Experimentally, V (Im-3m) at ambient pressure has a plasma energy of 4.9 eV (295 K, Drude fit). body-centered cubic vanadium (under 16 GPa pressure) was studied in r2SCAN, where its density of electronic states g(E) within roughly 0.2 eV on either side of the Fermi level equals 1.537 states/eV per atom, its average Fermi velocity equals 4.491 10⁵ m/s, its free-carrier plasma energy averaged over all directions equals 8.884 eV and its direction-averaged resistivity scaling figure of merit (ρ<sub>0λ</sub>) equals 3.282 10⁻¹⁶ Ω m².